V5GaC2 (P6_3/mmc)
functional: r2SCAN+rVV10
magnetic moment: 0.00 μB/atom

Gd2W4O15 (P2_1/c)
functional: Boltzmann equation in r2SCAN+U
share of the lattice thermal conductivity that is tunnelling between modes at 300 K by the Boltzmann equation in r2SCAN+U: 37.58 %
mean width of the phonons, as a share of their frequency, in r2SCAN+U at 300 K: 4.6 %

HfVMo (011) surface (Imma)
functional: r2SCAN
surface energy: 2.77 J/m2

NaFeW2O8 (sodium iron double tungstate) (P2/c)
functional: r2SCAN+U
formation energy: -2.15 eV/atom

Pb2ZrS4 (110) surface (Pbam)
functional: r2SCAN
surface energy: 0.25 J/m2

Li2CeN2 (P-3m1), (10-11) surface
functional: r2SCAN
surface energy: 0.77 J/m2

HgGa4As4Se (R3m), temperature: 300, mass of: Hg, mass: 112.4
functional: Boltzmann equation in the hybrid HSE06, with Hg's mass set to 112.4
mean lattice thermal conductivity at 300 K by the Boltzmann equation in HSE06, with one element's mass changed: 6.23 W/(m K)
lattice thermal conductivity in its best direction at 300 K by the Boltzmann equation in HSE06, with one element's mass changed: 7.95 W/(m K)
lattice thermal conductivity in its worst direction at 300 K by the Boltzmann equation in HSE06, with one element's mass changed: 2.80 W/(m K)
ratio of the best direction's lattice thermal conductivity to the worst's at 300 K by the Boltzmann equation in HSE06, with one element's mass changed: 2.84
mean lattice thermal conductivity with one isotope of each element at 300 K by the Boltzmann equation in HSE06, with one element's mass changed: 6.32 W/(m K)
mean width of the phonons, as a share of their frequency, at 300 K by the Boltzmann equation in HSE06, with one element's mass changed: 1.50 %

GeMoO4 (C2/m), temperature: 300
functional: HSE06
remark: without scattering by spins
lattice thermal conductivity in its best direction at 300 K by the Boltzmann equation in HSE06: 31.76 W/(m K)
mean lattice thermal conductivity with one isotope of each element at 300 K by the Boltzmann equation in HSE06: 30.05 W/(m K)
lattice thermal conductivity along a at 300 K by the Boltzmann equation in HSE06: 25.15 W/(m K)
lattice thermal conductivity along b at 300 K by the Boltzmann equation in HSE06: 31.76 W/(m K)
lattice thermal conductivity along c at 300 K by the Boltzmann equation in HSE06: 29.49 W/(m K)

AlZr3N2 (P63/mmc)
functional: phonons alone in r2SCAN, at 300 K
mean free path of electrons at 300 K in r2SCAN, with any correction for spin-orbit coupling: 4.3 nm
phonon-limited resistivity at 300 K in r2SCAN, with any correction for spin-orbit coupling: 64.63 μΩ cm

AgBC4N4 (P-43m)
functional: HSE06
computed band gap: 5.99 eV

elpasolite-type Rb2NaAlF6
functional: r2SCAN
density: 3.93 g/cm³
energy above competing phases: -46 meV/atom
cohesive energy: 4.60 eV/atom

Y3Ti4O12 (Im-3m)
functional: r2SCAN
computed band gap: 0.00 eV

MnPd2Ag (I4/mmm)
functional: r2SCAN, with independent particles
film's extinction coefficient k at 193 nm: 1.45
film's refractive index n at 193 nm: 1.02
thickness for an optical density of 3 at 193 nm: 78 nm

CaGdPt4 (100) surface (F-43m)
functional: r2SCAN
surface energy: 1.39 J/m2

calcite-type scandium borate
functional: HSE06
lattice thermal conductivity along a at 300 K by the Boltzmann equation in HSE06: 18.81 W/(m K)
lattice thermal conductivity along b at 300 K by the Boltzmann equation in HSE06: 18.81 W/(m K)
lattice thermal conductivity along c at 300 K by the Boltzmann equation in HSE06: 17.74 W/(m K)
free path beyond which half of the heat is carried at 300 K by the Boltzmann equation in HSE06: 31.9 nm
mean lattice thermal conductivity with one isotope of each element at 300 K by the Boltzmann equation in HSE06: 18.66 W/(m K)
share of the heat-carrying phonons' scattering that is by four-phonon collisions at 300 K by the Boltzmann equation in HSE06: 5.0 %
measured: thermal conductivity 23 W/(m K) (along c, 300 K, absolute steady-state longitudinal heat flow)

La2IrCu3 (Fmmm)
functional: r2SCAN
volume: 20.9 Å³/atom

CuSn2Sb3 (R3m)
functional: r2SCAN+rVV10
ratio of the second-greatest to the greatest of the three principal plasma energies: 0.83
share of sunlight that a flat surface absorbs: 13 %
transmittance of daylight through a film 10 nm thick: 23 %
plasmonic quality −ε1/ε2 at 1064 nm: 1.60
reflectance at 1064 nm: 90 %
contrast of the reflectance between polarisations at 1064 nm: 5 points

Cs3SCl (101) surface (Pnma)
functional: r2SCAN
surface energy: 0.16 J/m2

TbMoO4F (P2_1/c)
functional: HSE06
remark: 4f levels left out
computed least direct gap: 5.56 eV
computed band gap with spin-orbit coupling: 5.43 eV

CuGaSeS (I2_12_12_1)
functional: AMSET without the carriers' screening of phonons (r2SCAN's bands fitted to HSE06's, with spin-orbit coupling)
mobility of electrons at 300 K by AMSET: 710 cm²/(V s)
peak power factor with electrons at 300 K by AMSET: 4.9 μW/(cm K²)
Seebeck coefficient with 10¹⁹ electrons per cm³ at 300 K by AMSET: -104 μV/K
peak figure of merit with electrons at 300 K for an assumed lattice: 0.13
mobility of electrons at 300 K by AMSET along the second-best axis: 707 cm²/(V s)
rate at which polar phonons scatter electrons in the pure crystal at 300 K: 14.1 per ps

ordered Ga0.2Al0.8Sb (I-4)
functional: r2SCAN+rVV10
volume: 29.0 Å³/atom

NaO3 (Imm2)
functional: r2SCAN+U
volume: 12.9 Å³/atom
measured: volume 13.33 Å³/atom (diffraction)

Nd3AlGe3 (Imm2)
functional: r2SCAN
resistivity at 300 K of a square wire 8 nm wide in r2SCAN, with any correction for spin-orbit coupling: 46.2 μΩ cm
Drude lifetime of the electrons at 300 K in r2SCAN, with any correction for spin-orbit coupling: 10.8 fs
phonon-limited resistivity at 77 K by Ziman's formula: 10.46 μΩ cm
plasma energy in r2SCAN, with any correction for spin-orbit coupling: 2.79 eV
rise of the phonon-limited resistivity with temperature at 300 K in r2SCAN, with any correction for spin-orbit coupling: 0.354 % per K
ratio of the highest to the lowest resistivity by direction in r2SCAN, with any correction for spin-orbit coupling: 2.66

ordered CuIn0.5Ga0.5Te2 (I-4), temperature: 600, bands: hse06, carriers: holes, doping: 19
functional: strained cells' stresses (r2SCAN+rVV10)
longitudinal modulus, as AMSET was given it: 87 GPa